Computed values

Formula	Symmetry	Method	ΔHf [eV atom⁻¹]	expt.
HoN	Fm3̄m	LAK	-1.86	formation enthalpy = -356 kJ/mol (rock salt)
A15 Nb₃Al	-	SCAN	-0.22	formation enthalpy = -77 kJ/mol (powder, 298 K, Knudsen effusion vapour pressure)
Ba(N₃)₂	P2₁/m	BLYP	-0.08	formation enthalpy = -22.2 kJ/mol (298 K)
hashemite (BaCrO₄)	-	DFT-PBEsol	-2.48	formation enthalpy = -1446 kJ/mol (298 K)
K₂Mo₂O₇	P1̄	PBE+U	-2.14	-
antifluorite Li₂Te	-	optB88-vdW	-1.11	formation enthalpy = -85 kcal/mol (298 K)
LaB₆	Pm3̄m	r²SCAN+D4	-0.64	formation enthalpy = -400 kJ/mol (cubic hexaboride)
Nd₂Ti₂O₇	P2₁	B3LYP	-3.61	-